formula & symmetry & case & theory & remark & result & experiment \\
\hline
rhombohedral CdIn₄P₄S & R3m & - & the study of doping limits (r2SCAN, against HSE06's band edges) & - & n-type Fermi-level limit below E_C -0.205 eV; p-type dopability limit above the valence band edge 0.38 eV & - \\
tetragonal ordered Zr₀.₈Ti₀.₂N & I4/m & - & r²SCAN & - & volume per atom 11.6 A^3/atom & - \\
Sc4C3 & Pm-3m & - & r2SCAN+rVV10 & - & volume per atom 14.3 A^3/atom & - \\
monoclinic Y₂Fe₁₄Ga₃C₂ & C2/m & - & r²SCAN & - & formation energy per atom -0.11 eV/atom & - \\
Ge23O44(CO4) & C2 & compare: mixture & LDA & - & volume in the local-density approximation 12.58 A^3/atom; E_form calculated within the LDA -1.848 eV/atom & - \\
tetragonal Fe₄CoSi & P4/mmm & - & r²SCAN & - & density ρ 7.70 g/cm^3; ΔE vs. competing phases 69 meV atom⁻¹; cohesive energy 4.84 eV/atom; DOS at the Fermi level 0.52 per eV per atom & - \\
triclinic Nb₁₆Be₂₄Si₈Br & P1 & NM calculation & r²SCAN & - & formation energy per atom -0.29 eV/atom & - \\
orthorhombic bismuth tantalate & Pnna & - & r²SCAN & - & ε_s 57.5 & BiTaO4 (phase not stated): static permittivity 43.5 (ceramic, at microwave frequency) \\
AuSi15C16 & Cm & - & r²SCAN & - & density ρ 3.95 g/cm^3; ΔE vs. competing phases 192 meV atom⁻¹; cohesive energy 6.19 eV/atom & - \\
cubic ordered ZnTe₀.₇₅Se₀.₂₅ & P4̄3m & - & r2SCAN+rVV10 & - & bulk modulus B_0 55 GPa & - \\
φ-AgIn₂ & I4/mcm & - & r²SCAN & - & volume per atom 22.4 A^3/atom & volume 22.17 Å³/atom (diffraction) \\
orthorhombic BaZn₂O₃ & Cmc2₁ & - & the study of doping limits (r2SCAN, against HSE06's band edges) & - & p-type dopability limit above the valence band edge 0.42 eV; n-type Fermi-level limit below E_C 0.28 eV & - \\
tetragonal hafnium silicate & I4₁/amd & oxygen-site fluorine & the study of a defect in HSE06 (with r2SCAN's lattice and size correction) & - & acceptor transition level of the defect above the valence band maximum (HSE06) 5.43 eV; deepest defect level from the nearest band edge (HSE06) 1.81 eV; impurity donor depth below the bottom of the conduction band with the HSE06 hybrid functional 1.81 eV & - \\
orthorhombic strontium plumbate & - & - & HSE & - & calculated minimum direct band gap 1.43 eV & band gap 1.76 eV (optical) \\
Sc2Nb3Si3 & P63/mcm & - & r²SCAN & the magnetic order is undecided & maximum atomic magnetic moment μ_max 0.15 μB; magnetization 0.10 T; absolute DOS spin polarization at E_F 31 %; energy change from FM to the most stable non-FM ordering 2.1 meV per magnetic atom & - \\
orthorhombic InAl₂N₃ & Cmc2₁ & (110) surface & r2SCAN+rVV10 & - & surface energy 2.26 J/m^2 & - \\